Calculated properties

AlGaPAs (space group P3m1, no. 156), neutral aluminum on the phosphorus site (Al<sub>P</sub>), simulation box of 36 atoms by GGA-PBEsol (remark: doubtful) => largest spin moment on one atom 0.018 μB
YMn3Al4O12 (space group Im-3), Pb substituting for Mn, 1 in 6 by DSH (remark: not the ground state) => largest spin moment on one atom 3.992 μB
MnCs<sub>2</sub>F<sub>2</sub>Cl<sub>4</sub> (space group I4/mmm, no. 139) by HSE => largest spin moment on one atom 2.833 μB
MnC₆N₆H₈O₂ (space group C2/m) by r2SCAN+rVV10 => largest spin moment on one atom 4.377 μB
VWS₃Te (space group P3m1, No. 156) by HSE06+D3(BJ) => largest spin moment on one atom 1.199 μB
NiCuSrF<sub>6</sub> (space group C2, no. 5) by LDA+U => largest spin moment on one atom 1.761 μB
AlGa<sub>3</sub>P<sub>4</sub> (space group P3m1, no. 156), neutral gallium vacancy (V<sub>Ga</sub>) (site 6 of 6), simulation box of 48 atoms by r²SCAN => largest spin moment on one atom 0.407 μB
TaCa<sub>2</sub>Na<sub>3</sub>O<sub>6</sub> (space group Fddd, no. 70), chlorine-on-oxygen substitution (Cl<sub>O</sub>) (site 1 of 2), 1 out of 12 by B3LYP (remark: doubtful: differences from other cells or methods may come from unequal k-meshes, smearings or other settings) => largest spin moment on one atom 0.436 μB
spinel MnSc<sub>2</sub>S<sub>4</sub> by TM (remark: not the ground state) => largest spin moment on one atom 4.286 μB [experiment: ordered moment 5.27 μB (cubic spinel, single crystal, for Mn, 1.38 K, single-crystal neutron diffraction refinement)]
Co<sub>4</sub>UB (space group P6/mmm, no. 191) by HSE (remark: doubtful) => largest spin moment on one atom 2.775 μB
perovskite VYO<sub>3</sub>(001) slab (space group Pnma, no. 62), 5.2 Å thick by r²SCAN => largest spin moment on one atom 1.503 μB
Ca2LaFeO6 (space group R-3) by DFT-LDA (remark: not the ground state) => largest spin moment on one atom 2.232 μB
CrSeBr (space group P3m1, no. 156), two-dimensional crystal, 2L by rVV10+SOC => largest spin moment on one atom 3.019 μB, largest orbital moment on one atom, in size 0.003 μB
RuIrSr<sub>4</sub>O<sub>8</sub> (space group Cmmm, no. 65) by HISS => largest spin moment on one atom 1.669 μB
alpha-TiCl3 (space group R-3), sheet, 2 layers by r2SCAN+D3(BJ) (remark: doubtful: the cells may be in different spin or electronic states, so their differences needn't come from the stated change) => largest spin moment on one atom 0.880 μB
CrInCs<sub>2</sub>Br<sub>6</sub> (space group Fm-3m, no. 225), neutral oxygen interstitial (O<sub>i</sub>), simulation box of 30 atoms by GGA-PBEsol (remark: not the ground state; doubtful: two programs disagree under PBEsol) => largest spin moment on one atom 3.526 μB